Calculated properties

orthorhombic MgZnO2 (No. 65), (001) biaxial strain, ε = +0.5% / DFT-HSE06 / calculated smallest direct gap: 3.790 eV [experimental value: MgZnO2 (alloy, P63mc): band gap 4.5 eV (film)]
tetragonal zinc indium selenide (No. 111), (001) biaxial strain, ε = +2% / DFT (LDA) / energy relative to the unstrained cell: 3.225 meV/atom / mean in-plane stress, positive in tension: 0.980 GPa
tetragonal MgBeSe2 (No. 122) / SG4 / electron effective mass: 0.38 m_e
orthorhombic CaCrOTe (No. 31) / DFT-PBEsol / volume: 20 Å³/atom
HfNi3 (Pm-3m) / DFT-HSE06 / formation energy: -0.5 eV/atom [experimental value: HfNi3 (P63/mmc): formation enthalpy -200 kJ/mol]
monoclinic Co3Ni5 (No. 10) / HISS (remark: doubtful: the cell isn't fully relaxed) / density of states within about 0.4 eV of the Fermi level: 0.270 states/eV per atom / spin polarisation near the Fermi level: -20.30 % / largest spin moment on one atom: 2.082 μB
hexagonal Nb4InZnC2 (No. 187) / WC (remark: doubtful: it includes the strain energy of another functional's geometry) / formation energy: -0.5 eV/atom
trigonal V3S2Se4 (No. 164), in the Sn3S2Se4 lattice / r2SCAN+D3(BJ) (remark: without LO-TO splitting) / highest zone-center phonon: 241 cm-1
rhombohedral InGa4P2Sb3 (No. 160), in the InGa4P2As3 lattice / HSE12 (remark: doubtful) / calculated smallest direct gap: 0.557 eV
tetragonal HfZrGe2O8 (No. 82) / PET-OMAD-S (machine-learned potential) / bulk modulus: 223 GPa
trigonal Y3PS2 (No. 164) / PET-OMat-S (machine-learned potential) (remark: without LO-TO splitting) / highest zone-center phonon: 297 cm-1
Mg2CdHg4Se7 (R3m) / DFT-r2SCAN (remark: without LO-TO splitting) / highest zone-center phonon: 306 cm-1
monoclinic Li3Tl2Br5 (No. 12), (001) in-plane biaxial strain of +1%, no out-of-plane cell relaxation / DFT-PBEsol / static dielectric constant: 16
Ba2Sc2Ag2Te5Se (Amm2) / DFT-PBEsol / electron effective mass: 0.59 m_e
orthorhombic Cs2GeP2 (No. 72) / DFT-PBEsol (remark: without LO-TO splitting) / highest zone-center phonon: 354 cm-1
AuLi (P213), on the lattice of AuZn / HSE12 / density of states within about 0.2 eV of the Fermi level: 0.203 states/eV per atom
orthorhombic Al3GaInN5 (No. 44) / DFT-r2SCAN / formation energy: -0.8 eV/atom
Zr3Ti6CN2 (C2/m), +1.6% biaxial strain in the (001) plane / DFT-r2SCAN / lattice constant a: 7.833 Å / lattice constant b: 8.710 Å / lattice constant c: 5.547 Å / density: 5.287 g/cm³ / mean distance to the nearest neighbour: 2.136 Å / shortest distance from C to its first shell of neighbours: 2.089 Å
ZrAu4 (I4/m) / r2SCAN+rVV10 / density of states within about 0.2 eV of the Fermi level: 0.353 states/eV per atom
tetragonal HfSc3Ta4Ga4 (No. 107), [100] axis strained uniaxially by -1.5% / DFT-r2SCAN / density of states within about 0.4 eV of the Fermi level: 0.648 states/eV per atom / energy relative to the unstrained cell: 3.679 meV/atom / uniaxial stress, positive in tension: -3.988 GPa
trigonal Sn2Ge3C (No. 156), (10-10) biaxial strain, ε = -1.2% / HISS / volume: 21 Å³/atom
InAl3N3As (R3m), -0.75% biaxial strain in the (0001) plane / DFT-r2SCAN / lattice constant a: 3.359 Å / lattice constant c: 34.75 Å / density: 4.588 g/cm³ / mean distance to the nearest neighbour: 1.995 Å / shortest distance from Al to its first shell of neighbours: 1.840 Å / longest distance from Al to its first shell of neighbours: 2.010 Å
orthorhombic Hf3TiCN3 (No. 25) / PET-OMAD-S (machine-learned potential) / volume: 11 Å³/atom
rhombohedral NaLaSe2 (No. 166) / r2SCAN+D3(BJ) / lowest optical phonon at the zone centre (negative if imaginary): 112.2 cm⁻¹ / mean electronic relative permittivity: 5.393 / long-wavelength refractive index (mean over directions): 2.322 / birefringence (extraordinary less ordinary index): -0.256
tetragonal Pb3GeSe4 (No. 123) / DFT-PBEsol / elastic constant C44: 17.82 GPa / Poisson's ratio (Hill average): 0.260 / longitudinal speed of sound in a polycrystal: 3.530 km/s / transverse speed of sound in a polycrystal: 2.010 km/s / elastic Debye temperature: 222.0 K
rhombohedral LiMgH3 (No. 161) / PET-MAD-S 1.6+D3(BJ) (machine-learned potential) / volume: 9 Å³/atom
tetragonal HfLiNi (No. 107) / PET-OMat-S (machine-learned potential) / lowest optical phonon at the zone centre (negative if imaginary): 156.2 cm⁻¹
Sr2CaSe3 (P-3m1) / HLE17 / electron effective mass: 0.48 m_e
Sr4CdPbP2As2 (Pm) / DFT-r2SCAN / volume: 30 Å³/atom
tetragonal HgZnSn2Bi4 (No. 82) / DFT-r2SCAN / formation energy: 0.1 eV/atom
MgPb2HgTe4 (P2/m) / PET-OMat-S (machine-learned potential) / shear modulus (Hill average): 13.51 GPa / Young's modulus (Hill average): 36.41 GPa / Poisson's ratio (Hill average): 0.348 / longitudinal speed of sound in a polycrystal: 2.772 km/s / transverse speed of sound in a polycrystal: 1.339 km/s / elastic Debye temperature: 141.6 K
hexagonal Mn2Ge (No. 194) / DFT-r2SCAN / magnetic moment: 2.1 μB/atom